DFT results

Formula & Space group & Functional & Remark & Result & experimental value \\
\hline
Ag$_{16}$Cu$_{8}$OsO$_{4}$(PO$_{4}$)$_{7}$ & P1, no. 1 & r2SCANh & the magnetic order is undecided & largest atomic magnetic moment 0.31 μ_B; saturation magnetization 0.01 T & - \\
MnZn$_{2}$ & I4$_{1}$/amd, no. 141 & r2SCAN & - & largest atomic magnetic moment 3.55 μ_B; saturation magnetization 0.00 T; absolute value of the spin polarization at E$_{F}$ 0.00 %; energy advantage of parallel spin alignment over the best alternative arrangement -10 meV per magnetic atom & - \\
Gd$_{3}$AsS$_{2}$ & P$\bar{3}$m1, no. 164 & r2SCAN+rVV10 & - & largest atomic magnetic moment 7.04 μ_B; saturation magnetization 0.00 T; absolute value of the spin polarization at E$_{F}$ 0.00 %; energy advantage of parallel spin alignment over the best alternative arrangement -30 meV per magnetic atom & - \\
MnSiO$_{3}$ & C2/c, no. 15 & HSE06 & - & largest atomic magnetic moment 4.24 μ_B; saturation magnetization 0.00 T; energy advantage of parallel spin alignment over the best alternative arrangement -23 meV per magnetic atom & - \\
LiTiVO$_{4}$ & P4$_{3}$, no. 78 & r2SCAN+U & - & largest atomic magnetic moment 1.48 μ_B; saturation magnetization 0.00 T; energy advantage of parallel spin alignment over the best alternative arrangement -5 meV per magnetic atom & - \\
Cr$_{2}$SiO$_{4}$ & Fddd, no. 70 & r2SCANh & - & largest atomic magnetic moment 2.98 μ_B; saturation magnetization 0.00 T; energy advantage of parallel spin alignment over the best alternative arrangement -167 meV per magnetic atom & - \\
Ni$_{16}$Sn$_{15}$MoO$_{48}$ & P1, no. 1 & r2SCAN+U & the magnetic order is undecided & largest atomic magnetic moment 1.71 μ_B; saturation magnetization 0.24 T; energy advantage of parallel spin alignment over the best alternative arrangement -14 meV per magnetic atom & - \\
Co$_{3}$Os & Fm$\bar{3}$m, no. 225 & r2SCAN & - & largest atomic magnetic moment 2.15 μ_B; saturation magnetization 1.79 T; absolute value of the spin polarization at E$_{F}$ 59 %; energy advantage of parallel spin alignment over the best alternative arrangement 127 meV per magnetic atom & - \\
GdZnGe & P6$_{3}$/mmc, no. 194 & r2SCAN & - & largest atomic magnetic moment 7.11 μ_B; saturation magnetization 0.00 T; absolute value of the spin polarization at E$_{F}$ 0.00 %; energy advantage of parallel spin alignment over the best alternative arrangement -9 meV per magnetic atom & - \\
TaV$_{2}$O$_{6}$ & P4$_{2}$/mnm, no. 136 & r2SCAN & - & largest atomic magnetic moment 1.20 μ_B; saturation magnetization 0.37 T; absolute value of the spin polarization at E$_{F}$ 100 %; energy advantage of parallel spin alignment over the best alternative arrangement 33 meV per magnetic atom & - \\
Sc$_{16}$Ge$_{15}$MoO$_{56}$ & R$\bar{3}$m, no. 166 & r2SCAN & the magnetic order is undecided & largest atomic magnetic moment 1.02 μ_B; saturation magnetization 0.03 T & - \\
La$_{11}$In$_{8}$Ga$_{12}$ZrO$_{48}$ & F222, no. 22 & r2SCAN & - & largest atomic magnetic moment 0.30 μ_B; saturation magnetization 0.00 T; energy advantage of parallel spin alignment over the best alternative arrangement -12 meV per magnetic atom & - \\
Ge$_{15}$TcTe$_{8}$Se$_{8}$ & P1, no. 1 & r2SCAN & - & largest atomic magnetic moment 3.27 μ_B; saturation magnetization 0.00 T; energy advantage of parallel spin alignment over the best alternative arrangement -21 meV per magnetic atom & - \\
Hf2MoO6 & P-1 & r2SCAN+rVV10 & - & largest atomic magnetic moment 1.09 μ_B; saturation magnetization 0.00 T; energy advantage of parallel spin alignment over the best alternative arrangement -2 meV per magnetic atom & - \\
La$_{4}$AgO$_{7}$ & P$\bar{1}$, no. 2 & HSE06 & the magnetic order is undecided & largest atomic magnetic moment 0.36 μ_B; saturation magnetization 0.00 T & - \\
Mn$_{3}$Al$_{2}$B$_{2}$ & Cmmm, no. 65 & r2SCAN & - & largest atomic magnetic moment 2.98 μ_B; saturation magnetization 0.00 T; absolute value of the spin polarization at E$_{F}$ 0.00 %; energy advantage of parallel spin alignment over the best alternative arrangement -50 meV per magnetic atom & - \\
LaFe$_{2}$AsN & Cmcm, no. 63 & r2SCAN & - & largest atomic magnetic moment 2.60 μ_B; saturation magnetization 0.00 T; absolute value of the spin polarization at E$_{F}$ 0.00 %; energy advantage of parallel spin alignment over the best alternative arrangement -99 meV per magnetic atom & ordered moment 1.7 μB (for Fe, neutron powder diffraction at 300 K) \\
Bi8MoAs7S24 & P1 & HSEsol & - & largest atomic magnetic moment 1.80 μ_B; saturation magnetization 0.00 T & - \\
Ni$_{5}$Ir & C2/m, no. 12 & r2SCAN+rVV10 & - & largest atomic magnetic moment 0.91 μ_B; saturation magnetization 0.84 T; absolute value of the spin polarization at E$_{F}$ 71 %; energy advantage of parallel spin alignment over the best alternative arrangement 53 meV per magnetic atom & - \\
Ba16Zr3Ti12IrO48 & R3m & r2SCAN & the magnetic order is undecided & largest atomic magnetic moment 0.45 μ_B; saturation magnetization 0.01 T; energy advantage of parallel spin alignment over the best alternative arrangement -1 meV per magnetic atom & - \\
La$_{24}$Al$_{7}$MoO$_{48}$ & Cm, no. 8 & PBEsol & the magnetic order is undecided & largest atomic magnetic moment 0.96 μ_B; saturation magnetization 0.03 T; energy advantage of parallel spin alignment over the best alternative arrangement 0.0 meV per magnetic atom & - \\
Cs12Pb11AlBr24Cl12 & Cm & HSEsol & the magnetic order is undecided & largest atomic magnetic moment 0.24 μ_B; saturation magnetization 0.01 T & - \\
La$_{28}$IrPd$_{11}$ & Cm, no. 8 & r2SCAN & the magnetic order is undecided & largest atomic magnetic moment 0.07 μ_B; saturation magnetization 0.00 T; absolute value of the spin polarization at E$_{F}$ 1 %; energy advantage of parallel spin alignment over the best alternative arrangement 2 meV per magnetic atom & - \\
LiIrO$_{4}$ & P2$_{1}$/c, no. 14 & r2SCAN & - & largest atomic magnetic moment 0.29 μ_B; saturation magnetization 0.00 T; absolute value of the spin polarization at E$_{F}$ 0.00 %; energy advantage of parallel spin alignment over the best alternative arrangement -10 meV per magnetic atom & - \\
ScV$_{2}$O$_{6}$ & P1, no. 1 & r2SCAN+U & the magnetic order is undecided & largest atomic magnetic moment 0.68 μ_B; saturation magnetization 0.04 T; energy advantage of parallel spin alignment over the best alternative arrangement -4 meV per magnetic atom & - \\
TaMo$_{2}$O$_{6}$ & P4$_{2}$/mnm, no. 136 & r2SCAN & - & largest atomic magnetic moment 1.00 μ_B; saturation magnetization 0.00 T; absolute value of the spin polarization at E$_{F}$ 0.00 %; energy advantage of parallel spin alignment over the best alternative arrangement -71 meV per magnetic atom & - \\
orthorhombic ErCrO$_{3}$ & - & r2SCAN+U+rVV10 & 4f moments left out & largest atomic magnetic moment 2.36 μ_B; saturation magnetization 0.00 T; energy advantage of parallel spin alignment over the best alternative arrangement -24 meV per magnetic atom & ordered moment 5.2 μB (for Er, 4.2 K) \\
Sc$_{6}$ReO$_{12}$ & R$\bar{3}$, no. 148 & r2SCAN+rVV10 & the magnetic order is undecided & largest atomic magnetic moment 0.45 μ_B; saturation magnetization 0.05 T; energy advantage of parallel spin alignment over the best alternative arrangement -1 meV per magnetic atom & - \\
Fe$_{2}$Co$_{3}$Si & Cmmm, no. 65 & r2SCAN & - & largest atomic magnetic moment 3.11 μ_B; saturation magnetization 1.87 T; absolute value of the spin polarization at E$_{F}$ 1 %; energy advantage of parallel spin alignment over the best alternative arrangement 165 meV per magnetic atom & - \\
MnGa2F6 & C2/c & r2SCAN+U & - & largest atomic magnetic moment 4.26 μ_B; saturation magnetization 0.00 T; energy advantage of parallel spin alignment over the best alternative arrangement -1 meV per magnetic atom & - \\
Ti$_{3}$Nb$_{3}$Sn$_{2}$ & R32, no. 155 & r2SCAN & - & largest atomic magnetic moment 0.34 μ_B; saturation magnetization 0.14 T; absolute value of the spin polarization at E$_{F}$ 9 %; energy advantage of parallel spin alignment over the best alternative arrangement 5 meV per magnetic atom & - \\
4Hb-TaSe$_{2}$ & - & r2SCAN+rVV10 & - & largest atomic magnetic moment 0.33 μ_B; saturation magnetization 0.00 T; absolute value of the spin polarization at E$_{F}$ 0.00 %; energy advantage of parallel spin alignment over the best alternative arrangement -20 meV per magnetic atom & - \\